Simulation summary

Q: What does HSE06 give for K3ScBr6 (C2/m)?
A: The calculated electronic band gap is 4.75 eV.

Q: What does LDA give for TiV (P2₁/m, monoclinic)?
A: The calculated electronic band gap is 0.00 eV.

Q: What does r²SCAN give for Rh2Ni3 (Immm) (-0.5% biaxial strain in the (100) plane)?
A: The calculated electronic band gap is 0.00 eV.

Task: estimate the r²SCAN result for YNiSi (P6₃/mmc, hexagonal).
Answer: calculated electronic band gap 0.00 eV

Task: estimate the AM05 result for Y3Co2Ga (P4/mmm) (-0.75% biaxial strain in the (001) plane).
Answer: calculated electronic band gap 0.00 eV

Q: What does evGW@r2SCAN give for Cs₂MgSiTe₄ (I-42m, tetragonal)?
A: The calculated electronic band gap is 3.32 eV.

Q: What does HSE06 give for ordered Cu₂Sn₀.₅Ge₀.₅S₃ (Cm, monoclinic) (under biaxial strain of +3% in the (100) plane)?
A: The calculated electronic band gap is 0.65 eV.

Q: What does HSE06+D3 give for antimony(III) fluoride (Ama2, orthorhombic)?
A: The calculated electronic band gap is 5.63 eV.
When SbF3 (Ama2) is measured, the optical gap is 4.3 eV (UV-vis-NIR absorption edge).

Task: estimate the r2SCANh result for zinc-blende Si₀.₅Ge₀.₅.
Answer: calculated electronic band gap 1.22 eV
Measurements on Si0.5Ge0.5 (alloy, amorphous) find an optical gap of 1.45 eV (film, hydrogenated a-Si,Ge:H, about 50 at.% Ge, glow discharge, Tauc plot).

Task: estimate the PBE0 result for In₄Ga₃P₃As₄ (R3m, rhombohedral).
Answer: calculated electronic band gap 1.30 eV

Q: What does r2SCAN+D3(BJ) give for LiHg₂AlSe₄ (I-4, tetragonal)?
A: The calculated electronic band gap is 1.41 eV.

Task: estimate the r2SCAN+D3(BJ)-ATM result for Ag2SbAlSe4 (I-4).
Answer: calculated electronic band gap 1.16 eV

Task: estimate the HISS result for Zn4SeS2Te (I-4) (+2% biaxial strain in the (100) plane, other dimensions held).
Answer: calculated electronic band gap 2.84 eV

Task: estimate the r2SCAN+SOC result for CaScCu₂Sn₂ (P-3m1, trigonal).
Answer: calculated electronic band gap 0.00 eV

Q: What does PBEsol give for aluminum nitride (Fm-3m, cubic) (under biaxial strain of -3% in the (110) plane)?
A: The calculated electronic band gap is 3.93 eV.
When unstrained AlN (phase not stated) is measured, the band gap is 6.2 eV (298 K, second group's measurement, ±0.1 eV, optical absorption).

Task: estimate the PBEsol result for MgScNO (P4/mmm).
Answer: calculated electronic band gap 0.75 eV